Simulation summary

r2SCAN meta-GGA gives Al2Nb3W3C4 in P3m1, #156 a mass per unit volume of 9.984 g cm⁻³, an average nearest-neighbor distance of 2.268 Å, a cell parameter a of 3.075 Å, a cell parameter along the c axis of 18.93 Å and an average first-shell bond length around the W site of 2.152 Å.
DFT (PBEsol) predicts that Ti2PbCaO6 in Pmm2, #25 has a ΔHf of -2.8 eV atom⁻¹.
DFT (PBEsol) predicts that RuLiN in P63mc, #186 (remark: doubtful) has an εs of 29.
PBE+D3(BJ) predicts that trigonal Se in P3221 (+4.5% shear strain between [1-100] and [0001]) has an average electron effective mass of 0.09 m₀.
r2SCAN meta-GGA predicts that AlAuCl4 in R-3m, #166 has an electronic DOS in a window of about ±0.2 eV centered on the Fermi energy of 0.893 states/eV per atom.
When Al (Fm-3m) at ambient pressure is measured, the volume is 16.41 Å³/atom (diffraction). PET-OMat-S (machine-learned potential) predicts that α-aluminum (external pressure of 6 GPa) has an average volume per atom of 15 Å3/atom.
rigid-ion Morse (force field) gives SnTiCa2O6 in P4/mmm, #123 a lowest q = 0 optical phonon frequency ν_opt (minus sign if imaginary) of -188.4 cm⁻¹.
revPBE predicts that GaIn2NAs2 in Imm2, #44 has a ΔHf of -0.1 eV atom⁻¹.
MACE-MPA-0 (machine-learned potential) predicts that Ga5AlP4As2 in Cm has a polycrystalline shear modulus in the Voigt-Reuss-Hill approximation of 42.11 GPa, an E_VRH of 107.6 GPa, a ν_VRH of 0.278, an empirical Vickers hardness estimate of 6.358 GPa, a polycrystalline longitudinal elastic wave velocity vl of 5.749 km/s and a polycrystalline transverse sound velocity of 3.189 km/s.
DFT (PBE) gives Sn2SSe in Pmm2 (+2% biaxial strain in the (001) plane) a calculated band gap of 0.0 eV.
PET-MAD-S 1.6+D3(BJ) (machine-learned potential) gives Al2Se2ClBr in Pmm2, #25 (under biaxial strain of +2.4% in the (001) plane) an average volume per atom of 23 Å3/atom.
DFT (PBEsol) gives Ni2CuAl5 in Pm a cell parameter a of 4.392 Å, a b of 2.870 Å, a cell parameter along the c axis of 8.684 Å, a mass per unit volume of 4.947 g cm⁻³, an average nearest-neighbor distance of 2.473 Å and a conventional unit-cell parameter β of 104.4 deg.
PET-OMat-S (machine-learned potential) gives ZrHf in Pm-3m, #221 (external pressure of 3 GPa) an average volume per atom of 22 Å3/atom.
DFT (PBE) gives AlGaAsSb in R3m, #160 (external pressure of 3 GPa) an average volume per atom of 25 Å3/atom.
PET-OMAD-S (machine-learned potential) predicts that bismuth antimonate in I41/a, #88 has a lowest q = 0 optical phonon frequency ν_opt (minus sign if imaginary) of 58.44 cm⁻¹.
Experimentally, GaAs (F-43m) has a shear modulus of 46.6 GPa, a Young's modulus of 117 GPa and a Poisson's ratio of 0.25. r2SCAN meta-GGA gives gallium arsenide in P63/mmc, #194 an electronic DOS in a window of about ±0.2 eV centered on the Fermi energy of 0.388 states/eV per atom, a mean Fermi speed of 8.129 10⁵ m/s, a polycrystalline shear modulus in the Voigt-Reuss-Hill approximation of 18.92 GPa, an E_VRH of 52.60 GPa, an energy relative to zinc blende of 453.4 meV per atom and a ν_VRH of 0.390.
PBE+D3(BJ) gives NbSbCl in P3m1, #156 a mass per unit volume of 6.446 g cm⁻³, an average nearest-neighbor distance of 2.655 Å, a cell parameter a of 3.166 Å, a cell parameter along the c axis of 7.425 Å and a mean distance d_avg of the 3 nearest atoms from the Sb site of 2.963 Å.
DFT (PBE) predicts that B2NAs in P-4m2, #115 (uniaxial strain ε = -1% along [001]) has a total energy per atom referenced to zero strain of 1.222 meV per atom and a tension-positive uniaxial stress of -3.907 GPa.
PET-OMAD-S (machine-learned potential) gives PbZrS in P4/nmm, #129 (under biaxial strain of -1.5% in the (001) plane) a total energy per atom referenced to zero strain of 6.764 meV per atom and an average in-plane stress (tensile positive) of -3.574 GPa.
r2SCAN meta-GGA gives SnSi2CGe2 in Cm (+2.4% biaxial strain in the (001) plane, other dimensions held) a total energy per atom referenced to zero strain of 13.85 meV per atom and an average in-plane stress (tensile positive) of 4.790 GPa.
DFT-LDA predicts that GeSb2Se4 in I-4m2, #119 (external pressure of 2 GPa) has an average volume per atom of 24 Å3/atom.
Experimentally, BaSe (Fm-3m) has a volume of 35.94 Å³/atom (diffraction). PET-OMAD-S (machine-learned potential) gives rock-salt BaSe in Fm-3m an average volume per atom of 35 Å3/atom.
DFT (PBE) gives NbPb2ScO6 in Pmm2, #25 a ΔHf of -2.3 eV atom⁻¹.
DFT (PBEsol) gives Co4WNb in F-43m, #216 (uniaxial strain ε = -0.75% along [110]) an average volume per atom of 12 Å3/atom.